First-principles data

YAlN2 (P4/mmm, #123), at 3 GPa / LDA / second-order elastic constant C33 415.4 GPa / second-order elastic constant C44 158.0 GPa
Th2BiO2I (P4mm, #99) / r2SCAN (remark: doubtful: it relaxed to a cell whose proportions differ from the given one's by over 8%) / second-order elastic constant C33 14.50 GPa / second-order elastic constant C44 16.26 GPa / Poisson's ratio from the Hill-averaged bulk and shear moduli 0.139 / polycrystalline longitudinal sound velocity 2.588 km/s / speed of sound (shear waves, polycrystal) 1.676 km/s / Debye temperature from elastic wave velocities 185.7 K
Se (P3121, #152) / PBE+SOC (remark: doubtful: it relaxed to a cell whose proportions differ from the given one's by over 8%) / second-order elastic constant C33 69.62 GPa / second-order elastic constant C44 11.30 GPa / Poisson's ratio from the Hill-averaged bulk and shear moduli 0.224 / polycrystalline longitudinal sound velocity 1.991 km/s / speed of sound (shear waves, polycrystal) 1.187 km/s / Debye temperature from elastic wave velocities 126.1 K; vs observed: C33 76.1 GPa (trigonal, single crystal, 298 K), C44 18.3 GPa (at room temperature, on a single crystal), Poisson's ratio 0.27 (from measured elastic constants, ultrasonic), longitudinal speed of sound 3350 m/s (293 K), Debye temperature 151.7 K (hexagonal, calorimetric, low-temperature limit, below 4 K); Se (amorphous): transverse speed of sound 0.96 km/s (290 K)
K2NiF4-type Sr2HfO4, at 4 GPa / PBE / second-order elastic constant C33 259.1 GPa / second-order elastic constant C44 63.05 GPa
WMoN2 (P63/mmc) / PBE / second-order elastic constant C33 753.8 GPa / second-order elastic constant C44 203.4 GPa / Poisson's ratio from the Hill-averaged bulk and shear moduli 0.265 / polycrystalline longitudinal sound velocity 7.128 km/s / speed of sound (shear waves, polycrystal) 4.029 km/s / Debye temperature from elastic wave velocities 615.8 K
anatase HfO2 / rVV10 / second-order elastic constant C33 218.2 GPa / second-order elastic constant C44 27.95 GPa / Poisson's ratio from the Hill-averaged bulk and shear moduli 0.379 / polycrystalline longitudinal sound velocity 5.517 km/s / speed of sound (shear waves, polycrystal) 2.435 km/s / Debye temperature from elastic wave velocities 336.9 K; vs observed: HfO2 (P21/c): Debye temperature 484 K (polycrystal, from elastic constants, from sonic-resonance elastic moduli); HfO2 (phase not stated): Poisson's ratio 0.2
RhPtPb4 (I422) / PBE / second-order elastic constant C33 120.3 GPa / second-order elastic constant C44 17.22 GPa / Poisson's ratio from the Hill-averaged bulk and shear moduli 0.359 / polycrystalline longitudinal sound velocity 2.869 km/s / speed of sound (shear waves, polycrystal) 1.344 km/s / Debye temperature from elastic wave velocities 156.8 K
GaBAs2 (P3m1, #156) / PBEsol / second-order elastic constant C33 245.2 GPa / second-order elastic constant C44 49.87 GPa / Poisson's ratio from the Hill-averaged bulk and shear moduli 0.232 / theoretical Vickers hardness (H_v, empirical model) 9.018 GPa / polycrystalline longitudinal sound velocity 5.655 km/s / speed of sound (shear waves, polycrystal) 3.339 km/s